Calculated properties

## monoclinic NaOH
GW (G0W0 from PBE) results
calculated E_g^dir: 5.656 eV

## rhombohedral Li₂TaSbO₆ (R3, rhombohedral)
PBE results
CBM effective mass: 0.69 m_0

## cubic SnSi₇ (P4̄3m, cubic), at the lattice parameters of GeSi₇
LDA results
bulk modulus K: 111 GPa

## tetragonal Sn₃Zn₃As₄ (P4̄2m, tetragonal)
PET-OMat-S (machine-learned potential) results
formation enthalpy: 0.11 eV/atom

## ZrN (P63/mmc)
PBEsol results
remark: doubtful
average band velocity magnitude at E_F: 4.810 10⁵ m/s

## hexagonal CaCdSn (P6̄2m, hexagonal)
LDA results
DOS within ~0.2 eV of E_F: 0.132 states/eV per atom

## rhombohedral LiAsO₂ (R3̄m, rhombohedral)
LDA results
remark: without LO-TO splitting
highest Γ-point phonon frequency: 474 cm-1

## tetragonal CaFCl (P4/nmm, tetragonal), (001)-plane biaxial strain: -1.5%
LDA results
lowest zone-centre optic mode frequency (negative when imaginary): 154.5 cm-1
ε_∞ (isotropic average): 3.268
n_avg (long-wavelength limit, mean over directions): 1.808
birefringence (n_e − n_o): -0.035
measured: unstrained CaFCl (rorisite, P4/nmm): refractive index = 1.635 (at 589 nm, along c)

## Si3P4 (P31c)
HSE06@PBE results
calculated band-gap energy: 1.35 eV

## orthorhombic CuBiSeCl₂ (Cmcm, orthorhombic), +2.4% biaxial (001) strain at constant perpendicular cell length
rev-vdW-DF2 results
calculated band-gap energy: 0.64 eV
measured: unstrained CuBiSeCl2 (Pnma): band gap = 1.33 eV (powder, 300 K, diffuse reflectance)

## Zr3Ta2 (P3m1)
PET-OMAD-S (machine-learned potential) results
formation enthalpy: 0.17 eV/atom

## monoclinic ZnSnO₃ (Cm, monoclinic)
rigid-ion Morse (force field) results
V/N: 11.9 A^3/atom